## beta-mercuric sulfide (F-43m)
GGA-PBEsol results
polycrystalline longitudinal sound velocity: 3.293 km s⁻¹
S-wave velocity of the polycrystalline material: 1.443 km s⁻¹
θD from the mean sound velocity: 164.9 K
lab value: HgS (cinnabar, P3121): longitudinal speed of sound 2.4 km/s, transverse speed of sound 1.27 km/s; HgS (phase not stated): Debye temperature 152 K (calorimetric, extrapolated to 0 K)

## rhombohedral SrSc2SnO6 (R32)
GGA-PBE results
volumetric mass density: 4.885 g/cc
average nearest-neighbor distance: 2.052 Å
a-axis lattice constant: 5.682 Å
unit cell dimension c: 14.30 Å
mean distance d_avg of the 3 nearest atoms from the Sn site: 2.005 Å

## orthorhombic ordered NiGe0.5Si0.5 (Pmn21), -2.4% [001] uniaxial strain
GGA-PBE results
first-shell Ge bond distance (max.): 2.791 Å
mean strain normal to the load axis: 0.767 %

## cubic CoAl3 (Pm-3m), +1.5% [111] uniaxial strain
MEAM (force field) results
remark: without LO-TO splitting
ω_max(Γ): 403 cm⁻¹

## tetragonal SnZnTe2 (P4mm)
vdW-DF-cx results
lowest ω_opt(Γ) (< 0 if imaginary): 17.48 cm⁻¹

## triclinic In2PO5 (P-1)
GGA-PBEsol results
calculated direct band gap: 2.488 eV

## monoclinic ZrSnO4 (C2), (001) in-plane biaxial strain of +1.5%, no out-of-plane cell relaxation
HSE06@PBE results
remark: doubtful: a control may not isolate what it is meant to, or may not be quite as described
calculated band gap: 4.3 eV

## rhombohedral CuAsF4 (R-3m)
SevenNet-0 (machine-learned potential) results
E_form: -1.5 eV atom⁻¹

## trigonal Pb5Ge11 (P3m1), cell parameters taken from Sn5Ge11
GGA-PBEsol results
D(E) averaged from about 0.4 eV below to about 0.4 eV above EF: 0.217 states/eV per atom

## rhombohedral CdMnC2O6 (R-3)
r²SCAN results
maximum site-projected spin moment: 4.590 μB

## GaAl3Sb4 (Cm)
AM05 results
calculated band gap: 0.8 eV

## B3 aluminium phosphide
PBE0 results
calculated direct band gap: 4.758 eV
lab value: smallest direct gap 3.63 eV (zincblende, at zone centre, extrapolated to 0 K)

## hexagonal ZrReSe4 (P-6m2)
GGA-PBE results
remark: doubtful: it includes the strain energy of another functional's geometry
E_form: -0.6 eV atom⁻¹

## orthorhombic AgCu3V2F12 (Cmmm)
PBE+U results
V/N: 14 Å³/atom

## tetragonal Ba2TiMnO6 (P4/mmm)
PET-OMat-S (machine-learned potential) results
remark: not the ground state
elastic tensor component C44: 110.0 GPa

## tetragonal Ba2TiNbO6 (P4/mmm), 2.5 GPa
GGA-PBEsol results
volume change: -1.329 %

## tetragonal ordered Hf0.5Ti0.5O2 (P-4m2)
GGA-PBEsol results
V/N: 10 Å³/atom

## WC-type niobium mononitride, biaxially strained by -1.6% in the (0001) plane
MACE-MPA-0 (machine-learned potential) results
lowest ω_opt(Γ) (< 0 if imaginary): 533.9 cm⁻¹

## MgCdHF3 (Cmcm)
SevenNet-0 (machine-learned potential) results
shear modulus (VRH average): 28.32 GPa
VRH-averaged elastic modulus E: 73.99 GPa
Poisson's ratio νH in the Hill approximation: 0.306
polycrystalline longitudinal sound velocity: 5.060 km s⁻¹
S-wave velocity of the polycrystalline material: 2.674 km s⁻¹
θD from the mean sound velocity: 372.8 K

## monoclinic ordered CaW0.5Mo0.5O4 (C2), -2.4% [010] uniaxial strain
GGA-PBE results
calculated band gap: 3.2 eV

## hexagonal Mo2VSnS8 (P-6m2)
LDA results
calculated band gap: 0.0 eV

## diamond cubic silicon
Stillinger-Weber (force field) results
shear modulus (VRH average): 47.91 GPa
VRH-averaged elastic modulus E: 124.2 GPa
energy relative to the lonsdaleite phase: 0.000 meV/atom
Poisson's ratio νH in the Hill approximation: 0.296
HV (empirical estimate): 7.234 GPa
polycrystalline longitudinal sound velocity: 8.425 km s⁻¹
lab value: shear modulus 68.9 GPa, Young's modulus 160 GPa (300 K, nominal value), Poisson's ratio 0.23 (polycrystal), Vickers hardness 12 GPa, longitudinal speed of sound 9101 m/s, or 9.101 km/s

## zinc-blende ZnTe, biaxially strained by +1% in the (001) plane
bond-order (force field) results
remark: without LO-TO splitting
ω_max(Γ): 240 cm⁻¹
lab value: unstrained ZnTe (zinc blende, F-43m): highest zone-centre phonon 177 cm⁻¹ (single crystal, 300 K, off-resonance Raman)

## MgCu2-type YPt2
GGA-PBE results
D(E) averaged from about 0.2 eV below to about 0.2 eV above EF: 0.581 states/eV per atom

## trigonal Cd6SeSTe4 (P3), +2.4% [1-100] uniaxial strain, lateral dimensions fixed
r²SCAN results
electron effective mass: 0.10 mₑ

## monoclinic copper germanium selenide (Cm)
PW91 results
remark: doubtful: it includes the strain energy of another functional's geometry
E_form: -0.2 eV atom⁻¹
lab value: Cu2GeSe3 (Cc): formation enthalpy -173.9 kJ/mol (powder, 298 K, EMF with a solid Cu+ electrolyte)

## cubic nickel (Fm-3m)
GGA-PBE results
remark: doubtful
D(E) averaged from about 0.2 eV below to about 0.2 eV above EF: 1.696 states/eV per atom
VRH-averaged elastic modulus E: 243.7 GPa
elastic tensor component C11: 274.1 GPa
elastic tensor component C12: 156.1 GPa
Poisson's ratio νH in the Hill approximation: 0.292
polycrystalline longitudinal sound velocity: 5.993 km s⁻¹
lab value: Young's modulus 210 GPa (298 K), C11 250 GPa (rounded values), C12 147.3 GPa (single crystal, 293 K, adiabatic), Poisson's ratio 0.32 (fcc, polycrystal), longitudinal speed of sound 5608 m/s (293 K, unmagnetized, soft)

## alpha-aluminum
vdW-DF-C09 results
D(E) averaged from about 0.2 eV below to about 0.2 eV above EF: 0.389 states/eV per atom
⟨vF⟩: 15.04 10⁵ m/s
shear modulus (VRH average): 33.25 GPa
VRH-averaged elastic modulus E: 87.47 GPa
elastic tensor component C11: 115.7 GPa
elastic tensor component C12: 60.65 GPa
lab value: shear modulus 26.2 GPa (fcc), Young's modulus 70 GPa (bulk), C11 108 GPa (fcc, single crystal, 298 K), C12 60.9 GPa (fcc, single crystal)

## ordered Zr0.5Ti0.5PCl, 2D slab, biaxially strained in plane by +1%
PET-OMAD-S (machine-learned potential) results
strain-induced change in total energy: 2.270 meV/atom
mean in-plane 2D stress (positive = tensile): 1.206 N/m

## monoclinic Ni4Mg3Si3 (Pm)
GGA-PBEsol results
D(E) averaged from about 0.2 eV below to about 0.2 eV above EF: 0.269 states/eV per atom

## rhombohedral AgHfS2 (R3m)
GGA-PBE results
volumetric mass density: 7.484 g/cc
average nearest-neighbor distance: 2.626 Å
a-axis lattice constant: 3.578 Å
unit cell dimension c: 21.04 Å
mean distance d_avg of the 6 nearest atoms from the Hf site: 2.579 Å

## monoclinic CrTi2HfN4 (P2/m)
PET-OMat-S (machine-learned potential) results
V/N: 10 Å³/atom